Calculated properties

ScInSi2O7 (space group C2, #5) by PBEsol => static permittivity 9.8
antifluorite Rb2S (space group Fm-3m, #225), at a pressure of 6 GPa by LDA => static permittivity 5.1
InB3N4 (space group P-43m) by PBE => static permittivity 14.2
half-Heusler HfNiSi by PBEsol (remark: doubtful) => static permittivity 24.2
B6Sb5As (space group Cm, #8) by PBEsol => static permittivity 11.8
Mg3CdTe4 (space group Cm, #8) by PBEsol => static permittivity 8.6
GeO2 (space group I41/amd) by PBEsol => static permittivity 11.7; vs expt.: GeO2 (P42/mnm): static permittivity = 14.5 (single crystal, in the basal plane, infrared reflectance)
ZrSnS4 (space group I-4, #82) by PBEsol => static permittivity 10.4
CdGeN2 (space group R-3m, #166) by PBEsol (remark: doubtful) => static permittivity 48.5
Li2Zn2AsP (space group P-4m2, #115), 1/1 superlattice by PBEsol (remark: doubtful) => static permittivity 16.4
Cd2BeSeTe2 (space group I-4m2, #119) by PBEsol (remark: doubtful) => static permittivity 11.1
LaScO3 (space group P-6m2, #187) by LDA => static permittivity 15.1; vs expt.: LaScO3 (Pnma): static permittivity = 30 (298 K)
NaSrSb (space group P-62m) by PBEsol (remark: doubtful) => static permittivity 17.7
NaLi3I4 (space group Pm-3m, #221) by PBE => static permittivity 55.2
InScN2 (space group P3m1) by PBE => static permittivity 13.4
Cs2RbI3 (space group P-3m1, #164) by PBEsol => static permittivity 8.2
ScAlN2 (space group R-3m, #166), sheared by +3.38% between the [0001] and [11-20] axes by PBEsol => static permittivity 32.1
diamond cubic Si (space group Fd-3m, #227) by PBEsol => static permittivity 13.4; vs expt.: static permittivity = 11.8 (DC)
CaMg2As2 (space group P-3m1, #164) by PBEsol => static permittivity 15.7
VFeP (space group F-43m, #216) by PBEsol (remark: doubtful) => static permittivity 48.7
CsK3F4 (space group Pm-3m, #221) by PBEsol => static permittivity 12.1
CaMg2P2 (space group P-3m1, #164) by PBEsol => static permittivity 14.8
Ga3BP4 (space group P-43m, #215) by PBEsol (remark: doubtful) => static permittivity 12.7
ScInAlN3 (space group P3m1, #156) by PBEsol => static permittivity 34.1
NaYSe2 (space group R-3m, #166) by PBEsol => static permittivity 14.1
GaBP2 (space group P3m1, #156) by PBEsol (remark: doubtful) => static permittivity 11.2
HfNiGe (space group F-43m, #216) by PBEsol (remark: doubtful) => static permittivity 24.0
Cd2ZnS3 (space group I-4m2, #119) by PBEsol (remark: doubtful) => static permittivity 9.7
Nb4Fe4SbAs3 (space group P-43m, #215) by PBEsol (remark: doubtful) => static permittivity 41.7
smithsonite (ZnCO3) (space group R-3c) by PBEsol => static permittivity 9.9; vs expt.: static permittivity = 9.5 (smithsonite)
MgCdTe2 (space group P-4m2) by PBEsol => static permittivity 9.5
YGaN2 (space group I-42d, #122) by PBEsol => static permittivity 20.7